First-principles data

K2CrOF5 (Cmcm, #63) was studied in optB86b-vdW+U, where its theoretical widest gap near the Fermi level equals 2.328 eV and its theoretical gap between filled and empty levels equals 2.328 eV.

Within HSE06, Zn_Al in AgCuAl2Te4 (I-42m, #121) (substituted fraction x = 1/8) is found to have a theoretical widest gap near the Fermi level of 1.419 eV and a theoretical gap between filled and empty levels of 0.000 eV.

CsCrSe2 (R-3m, #166) was studied in DSH, where its theoretical widest gap near the Fermi level equals 2.090 eV, its theoretical gap between filled and empty levels equals 2.090 eV and its largest spin moment on one atom equals 3.310 μB.

Y substituting for Sc (site 2 of 3) in B-type Sc2O3 (C2/m) (1 in 18) was studied in DD-PBE0, where its theoretical widest gap near the Fermi level equals 5.684 eV and its theoretical gap between filled and empty levels equals 5.684 eV. Measurements on undoped Sc2O3 (Ia-3) find a band gap of 6.3 eV.